DFT results

r2SCAN+U+rVV10 predicts that Co6O7 (space group C2/m) has a mean atomic volume of 10.4 Å3/atom. r2SCAN meta-GGA gives K2MgGeTe4 (space group I-42m) a total magnetic moment per atom of 0.00 μB/atom. r2SCAN meta-GGA predicts that TiNb4Te2S6 (space group P63/mmc) has a decomposition energy ΔEd (compound minus competing phases) of 40 meV atom⁻¹ and a total DOS at the Fermi energy of 0.34 per eV per atom. r2SCAN+rVV10 predicts that MgAg4Bi2 (space group C2/m) has a decomposition energy ΔEd (compound minus competing phases) of 27 meV atom⁻¹ and a total DOS at the Fermi energy of 0.26 per eV per atom. r2SCAN+rVV10 gives K3SbTe4 (space group I-43m) an incompressibility of 15 GPa. r2SCAN+rVV10 predicts that CoSi2Bi (space group P21/c) has a mean atomic volume of 17.9 Å3/atom. r2SCAN meta-GGA predicts that RbN (space group P-1) has a calculated bandgap energy of 0.00 eV. r2SCAN meta-GGA gives rocksalt iron monohydride a largest atomic magnetic moment of 2.48 μB, a μ_0M_s of 2.18 T, an absolute DOS spin polarization at EF of 59 % and an energy change from FM to the most stable non-FM ordering of 73 meV per magnetic atom. When FeH (P63/mmc) is measured, the ordered moment is 2.2 μB (powder, for Fe). When FeH (ε' (double hcp), P63/mmc) is measured, the saturation moment per atom is 1.1 μB (0 K, approximate, x about 1). a study of an altermagnet's splitting in HSE06 (with r2SCAN+U's k-mesh correction) gives perovskite CaCrO3 (remark: from a coarse k-mesh) an average altermagnetic spin splitting (HSE06) of 0.014 eV. r2SCAN+rVV10 gives the (20-3) surface of MgSb2S4 (space group C2/m) a surface energy γ of 0.39 J m-2. HSE06 hybrid DFT predicts that BaHgO2 (space group I4/mcm) has a calculated bandgap energy of 2.70 eV. PBEsol+DMFT at 600 K with a fixed double counting, paramagnetic gives Co2Pd6B (space group Fm-3m) (double counting: fixed, bands: pbesol, kelvin: 600) a DMFT bandgap Eg in the PM phase of 0.0 eV, a largest screened local moment along one axis from paramagnetic DMFT of 1.90 μB and a largest instantaneous local magnetic moment along one axis from DMFT of 2.04 μB. r2SCAN meta-GGA predicts that NiGaAl (space group F-43m) has a shear modulus of 50 GPa and a Young modulus of 133 GPa. r2SCAN meta-GGA predicts that YMn3Ga2 (space group P6/mmm) has a largest atomic magnetic moment of 3.63 μB, a μ_0M_s of 0.00 T, an absolute DOS spin polarization at EF of 0.00 % and an energy change from FM to the most stable non-FM ordering of -83 meV per magnetic atom. optB86b-vdW gives C2OF6 (space group C2) a ρ of 2.34 g/cm³ and a decomposition energy ΔEd (compound minus competing phases) of 64 meV atom⁻¹. r2SCAN meta-GGA gives MgW3CN4 (space group R3m) a ρ of 12.13 g/cm³, a decomposition energy ΔEd (compound minus competing phases) of 73 meV atom⁻¹, a crystal binding energy relative to isolated atoms of 6.46 eV per atom and a total DOS at the Fermi energy of 0.03 per eV per atom.